Measurements on AlRu (Pm-3m) find a formation enthalpy of -124 kJ/mol, or -0.643 eV per atom (give or take 0.017, by direct synthesis calorimetry). At the rSCAN level, B2 AlRu [Pm-3m] shows a formation energy of -0.71 eV per atom. At the vdW-DF-cx level, AlIn4AsSb4 [No. 160] shows a formation energy of -0.09 eV per atom. At the PBE level, IrMoSi [No. 216] shows a formation energy of -0.28 eV per atom. At the PBE level, NiVSi4 [No. 166] shows a formation energy of -0.20 eV per atom. At the PBEsol level, W2TaSi6 [C2/m] shows a formation energy of -0.42 eV per atom. At the PBEsol level, K2Cu2SeTe [P4mm] shows a formation energy of -0.54 eV per atom. At the PBE level, V11CoB8 [P2/m] shows a formation energy of -0.70 eV per atom. At the PET-OMAD-S (machine-learned potential) level, ZrSn2GeS4Se4 [No. 5] shows a formation energy of -0.47 eV per atom. According to PET-OMAD-S (machine-learned potential), NbY [No. 187] has a formation energy of 0.48 eV per atom. According to LDA, InB3N4 [Pmm2] (remark: doubtful: it includes the strain energy of another functional's geometry) has a formation energy of -0.49 eV per atom. At the MS2 level, Re4MgO8 [No. 166] (remark: doubtful: it includes the strain energy of another functional's geometry) shows a formation energy of -1.38 eV per atom. According to PBE, PbHfCSn [No. 156] (remark: doubtful: it includes the strain energy of another functional's geometry) has a formation energy of 0.09 eV per atom.